Computed values

formula & space group & system & experiment & functional & remark & mean atomic volume [Å3/atom] \\
\hline
rhombohedral Hg$_4$SSe$_2$Te & R3m & - & - & r2SCAN & - & 30.2 \\
orthorhombic AlAgS$_2$ & Pna2$_1$ & -1.5% uniaxial strain along [001] & unstrained AlAgS2 (P3m1): volume 18.14 Å³/atom (diffraction) & r2SCAN+SOC & - & 21.2 \\
rhombohedral Mn$_4$Pt$_3$ & R3 & - & - & PBEsol & not the ground state; doubtful: the cells may be in different spin or electronic states, so their differences needn't come from the stated change & 14.2 \\
half-Heusler BiNiEr & - & - & - & N12 & - & 22.4 \\
monoclinic CuNCO & Cm & +2.4% uniaxial strain along [010] & - & r2SCAN & - & 13.4 \\
tetragonal Al$_4$Co$_5$Ti & P4/mmm & - & - & PET-OMat-S (machine-learned potential) & - & 11.9 \\
orthorhombic AlPtCoRh & Pmmm & spins parallel & - & LDA & doubtful & 12.7 \\
C12H16CdN2O8 & C2/m & at 4.5 GPa & C12H16CdN2O8 (C2/m) at ambient pressure: volume 9.86 Å³/atom (293 K, diffraction) & HSE06+D3(BJ) & - & 8.1 \\
rhombohedral ZrS$_2$ & R$\bar{3}$m & - & - & rev-vdW-DF2 & - & 22.7 \\
orthorhombic RhMo & Pmma & - & - & HSE06 & - & 14.2 \\
tetragonal TiCaO$_3$ & I4/mcm & +1.5% uniaxial strain along [110] & unstrained TiCaO3 (I4/mcm): volume 11.76 Å³/atom (298 K, diffraction) & r2SCAN & - & 11.3 \\
rhombohedral GaInSc$_5$N$_7$ & R3m & - & - & r2SCAN & - & 11.3 \\
La4In5Te13 & Pbam & - & - & LDA & - & 32.0 \\
hexagonal Ag$_3$Ni$_2$Y$_3$ & P$\bar{6}$2m & -2% biaxial strain in the (0001) plane & - & PBEsol & - & 19.3 \\
rhombohedral PtRaCl$_6$ & R$\bar{3}$m & +1.5% biaxial strain in the (0001) plane & - & PET-MAD-S 1.6 (machine-learned potential) & - & 28.0 \\
SrNiCuSi & R3m & - & - & SevenNet-l3i5 (machine-learned potential) & - & 19.1 \\
tetragonal GaZnTiZr & I$\bar{4}$m2 & -2.4% biaxial strain in the (001) plane & - & PET-OMat-S (machine-learned potential) & - & 16.9 \\
triclinic W$_3$MoTe$_8$ & P$\bar{1}$ & - & - & r2SCAN+D3(BJ) & - & 26.0 \\
Ca4N2Se & Cmcm & at 15 GPa & - & PBEsol & - & 16.5 \\
Mn3Co2PtNi2 & Fmm2 & - & - & SevenNet-l3i5 (machine-learned potential) & doubtful: it relaxed to a cell whose proportions differ from the given one's by over 8% & 12.0 \\
orthorhombic PdNi & Pmma & at 9 GPa & - & MACE-MPA-0 (machine-learned potential) & - & 12.7 \\
tetragonal Mg$_2$Pb$_2$SSe$_3$ & P4mm & at 3 GPa & - & r2SCAN & - & 23.5 \\
monoclinic W$_4$CrSc & Cm & at 1.5 GPa & - & PBEsol & - & 15.4 \\
cubic Cu$_3$Li & Pm$\bar{3}$m & - & - & OFR2 & - & 11.4 \\